Calculated properties

Q: What does GGA-PBEsol give for ferroelectric lithium niobate in R3c?
A: The formation energy per atom is -2.68 eV/atom.
Measurements on it find a formation enthalpy of -1365.2 kJ/mol (hexagonal, 298 K).

Task: estimate the r²SCAN+D3(BJ)-ATM result for A-type lanthanum oxide.
Answer: formation energy per atom -3.72 eV/atom
Measurements on it find a formation enthalpy of -435 kcal/mol (298 K).

Task: estimate the PBE+D3 result for a two-dimensional crystal of hexagonal gallium telluride in P6₃/mmc (1 layer thick) (remark: doubtful: it includes the strain energy of another functional's geometry).
Answer: formation energy per atom -0.30 eV/atom

Task: estimate the GGA-PBEsol result for Cr₅Te₅S₃ in Cm.
Answer: formation energy per atom -0.33 eV/atom

Task: estimate the GGA-PBE result for TiZr₂C₃ in Immm.
Answer: formation energy per atom -0.85 eV/atom

Q: What does optB88-vdW give for epsilon-Ag3Sn in Pmmn?
A: The formation energy per atom is 0.01 eV/atom.
In the lab, it shows a formation enthalpy of -18.76 kJ/mol (298.15 K, solid-state EMF at 327-427 K).

Task: estimate the r²SCAN result for MgZn3O4 in Cm.
Answer: formation energy per atom -1.94 eV/atom

Task: estimate the GGA-PBEsol result for Si6Ge2CSn3 in Cm.
Answer: formation energy per atom 0.30 eV/atom